DFT results

Experimentally, LiZnAs (F-43m) has a band gap of 1.51 eV (300 K, optical absorption edge).
Task: estimate the r2SCAN result for orthorhombic lithium zinc arsenide (LiZnAs) (space group No. 36).
Answer: calculated band gap 1.1 eV

Q: What does PBEsol give for Cd2HgZnTe4 (space group P-4m2)?
A: The bulk modulus B is 44 GPa.

Task: estimate the r2SCAN result for trigonal Cd2PbS2Te (space group No. 156).
Answer: volume 32 Å3/atom

Q: What does r²SCAN+D3(BJ) give for rhombohedral Al2TeSe (space group No. 160)?
A: The ΔEf is -0.6 eV per atom.

Task: estimate the PBEsol+SOC result for TiFeNiAl (space group F-43m) (+3% biaxial strain in the (001) plane).
Answer: calculated band gap 0.0 eV

Q: What does HSEsol give for trigonal Cs3F2I (space group No. 164)?
A: The calculated band gap is 4.2 eV.

Task: estimate the HSE06 result for monoclinic Zr2NbMo5 (space group No. 12).
Answer: ΔEf 0.1 eV per atom

Task: estimate the PBEsol result for monoclinic ZrTaWMo (space group No. 6).
Answer: νH 0.367, polycrystalline longitudinal sound velocity 4.595 km/s, aggregate shear-wave velocity VS 2.107 km/s and elastic Debye temperature θD 273.9 K

Task: estimate the MACE-MPA-0 (machine-learned potential) result for CaY2Cu2Au (space group I4mm) (on the lattice of CaY2Pt2Au).
Answer: lowest zone-centre optic mode frequency (negative when imaginary) 33.41 cm-1

Q: What does PBEsol give for KAsTe2 (space group R3m)?
A: The ΔEf is -0.4 eV per atom.

Q: What does HSEsol give for Ca2NbO3 (space group C2/m)?
A: The volume is 12 Å3/atom.

Task: estimate the SCAN result for cubic TiNiPtAl (space group No. 216) (at 8 GPa).
Answer: volume 13 Å3/atom